{"formula": "Nb3F8", "sg": "P-3m1", "xc": "r2SCAN+rVV10", "V/N [Å³/atom]": 13.5}
{"formula": "TiGeO4", "sg": "Cmmm", "case": "(100)-oriented surface", "xc": "r²SCAN", "surface energy [J/m²]": 0.81}
{"formula": "Rb2SnCl2F2", "sg": "Pnma", "xc": "r2SCAN+rVV10", "formation energy per atom [eV atom⁻¹]": -2.35}
{"formula": "InTiNb2O6", "sg": "P63/mcm", "case": "(0001)-oriented surface", "xc": "r²SCAN", "WF [eV]": 4.82}
{"formula": "KTlCdSe3", "sg": "Cc", "xc": "r2SCAN+rVV10", "magnetic moment [μ_B/atom]": 0.00}
{"formula": "Ba2PbInO6", "sg": "Fm-3m", "xc": "r2SCAN+rVV10", "spin polarization P of the electric current (P < 0 for minority spin) [%]": -92, "root-mean-square band velocity at EF [10⁵ m/s]": 2.34, "minimum directional plasma frequency [eV]": 2.26, "ρ × λ [10⁻¹⁶ Ω m²]": 25.2, "ρλ along the best axis [10⁻¹⁶ Ω m²]": 25.2, "resistivity scaling figure of merit ρ0 × λ (worst axis) [10⁻¹⁶ Ω m²]": 25.2}
{"formula": "Li6Zn2Ta5Sb5O30", "sg": "P1", "xc": "r²SCAN", "V/N [Å³/atom]": 11.0}
{"formula": "BiCd2BF4", "sg": "C2", "case": "wavelength: 580, thickness: 600, diameter: 10, bias: 0.5, gap: HSE06, bands: semilocal", "xc": "a photodiode's simulation (drift-diffusion, with HSE06's gap and AMSET on r2SCAN's bands)", "quantum efficiency at a wavelength of 580 nm [%]": 100}
{"formula": "In2GaO4", "sg": "Fd-3m", "xc": "r²SCAN", "V/N [Å³/atom]": 13.0}
{"formula": "ordered HgGa2Ge0.5Si0.5P4", "sg": "P2", "case": "(021)-oriented surface", "xc": "r²SCAN", "surface energy [J/m²]": 0.73}
{"formula": "Ti2O3", "sg": "P21/c", "xc": "r2SCAN+U", "magnetic moment [μ_B/atom]": 0.00}
{"formula": "Ba3NiO4", "sg": "P42/mmc", "xc": "r2SCAN+U", "V/N [Å³/atom]": 17.7}
{"formula": "Nb4O3N", "sg": "Pm-3m", "xc": "r²SCAN", "V/N [Å³/atom]": 11.1}
{"formula": "Ag3CuO4", "sg": "C2/c", "xc": "r2SCAN+U", "formation energy per atom [eV atom⁻¹]": -0.35}
{"formula": "ordered MgTe0.8S0.2", "sg": "I-4m2", "xc": "r2SCAN+rVV10", "modulus of rigidity [GPa]": 14, "Young's modulus E [GPa]": 38}
{"formula": "vanadium disilicide", "sg": "Fddd", "xc": "r²SCAN", "formation energy per atom [eV atom⁻¹]": -0.45, "experiment": "VSi2 (P6422): formation enthalpy -112 kJ/mol (give or take 0.021, by high-temperature calorimetry)"}
{"formula": "CoScTe", "sg": "F-43m", "xc": "r2SCAN with the gap of HSE06, with independent particles", "film extinction coefficient at 365 nm": 2.75, "optical constant n of the film at a wavelength of 365 nm": 3.98}
{"formula": "Ca2CrRe2O12", "sg": "Pba2", "xc": "r²SCAN", "magnetic moment [μ_B/atom]": 0.00}
{"formula": "Se8S", "sg": "P2/c", "case": "temperature: 300", "xc": "r2SCAN+rVV10", "c-axis lattice thermal conductivity at 300 K from the Boltzmann transport equation with r2SCAN [W m⁻¹ K⁻¹]": 0.44}
{"formula": "tantalum oxytrifluoride", "sg": "Immm", "xc": "the Bethe-Salpeter equation for an X-ray absorption spectrum (on r2SCAN's bands)", "BSE-calculated cross-section σ at the first peak of the oxygen K-edge NEXAFS spectrum [Mb]": 1.95}
{"formula": "Mg6PdO8", "sg": "Fm-3m", "xc": "HSE06", "formation energy per atom [eV atom⁻¹]": -2.34}
{"formula": "TiPdPb", "sg": "Fmm2", "case": "(110)-oriented surface", "xc": "r²SCAN", "WF [eV]": 4.01}
{"formula": "In2Ti2O7", "sg": "Fd-3m", "case": "(110)-oriented surface", "xc": "r²SCAN", "remark": "perhaps lowered by a distortion", "surface energy [J/m²]": 1.04}
{"formula": "Rb4Cu2HgO4", "sg": "C2/m", "case": "temperature: 300", "xc": "r2SCAN+U", "r²SCAN+U Boltzmann transport lattice thermal conductivity κ_lat along [001] at 300 K [W m⁻¹ K⁻¹]": 0.73}
{"formula": "Cu2AuVSe4", "sg": "P31", "case": "temperature: 600, bands: hse06, carriers: holes, doping: 19", "xc": "perturbation theory (r2SCAN)", "electronic relative permittivity εel provided to AMSET": 8.2}
{"formula": "orthorhombic silver indium sulfide", "xc": "r²SCAN", "bulk modulus [GPa]": 58, "experiment": "AgInS2 (chalcopyrite, I-42d): bulk modulus 54.1 GPa"}
{"formula": "ordered Mg0.25Cd0.75Sb", "sg": "Pc", "case": "temperature: 300", "xc": "r2SCAN+rVV10", "largest principal value of the r2SCAN BTE lattice thermal conductivity tensor at 300 K [W m⁻¹ K⁻¹]": 1.36, "average lattice thermal conductivity κL at 300 K without isotope scattering (Boltzmann transport equation, r2SCAN) [W m⁻¹ K⁻¹]": 1.21, "4ph scattering rate Γ_4ph normalised by the total rate for heat-carrying modes at 300 K (BTE with r2SCAN force constants) [%]": 11.3, "phonon MFP at 50% of cumulative κL at 300 K from the Boltzmann transport equation with r2SCAN [nm]": 94.5, "lattice thermal conductivity along the a axis at 300 K from the Boltzmann transport equation with r2SCAN [W m⁻¹ K⁻¹]": 1.14, "component of the lattice thermal conductivity tensor along b at 300 K (DFT-r2SCAN, BTE) [W m⁻¹ K⁻¹]": 1.12}
{"formula": "iron antimonate", "sg": "Pbcn", "xc": "r2SCAN+U", "r2SCAN+U BTE phonon MFP at 50% thermal conductivity accumulation at 300 K [nm]": 46.8, "four-phonon scattering fraction for heat-carrying modes at 300 K from the Boltzmann transport equation with r2SCAN+U [%]": 2.9}
{"formula": "K3InP2", "sg": "Ibam", "case": "bands: hse06, direction: fastest, kelvin: 300, field: 100, length: 50, mass: 0.28", "xc": "ensemble Monte Carlo (on r2SCAN's valleys corrected by HSE06, with an input set by hand)", "remark": "with an input chosen by hand", "transient electron drift velocity averaged over the initial 50 nm at 100 kV/cm [10⁷ cm/s]": 0.92, "electron drift mobility in the field direction from Monte Carlo simulation [cm² V⁻¹ s⁻¹]": 110}
{"formula": "CsHgGaSe3", "sg": "C2/c", "xc": "HSE06", "calculated band gap Eg [eV]": 2.02}
{"formula": "ordered NaSn0.5Ge0.5I1.5Br1.5", "sg": "P21/m", "xc": "r2SCAN+rVV10", "magnetic moment [μ_B/atom]": 0.00}
{"formula": "TaNb5AlSn", "sg": "Pmm2", "xc": "r²SCAN", "formation energy per atom [eV atom⁻¹]": -0.20}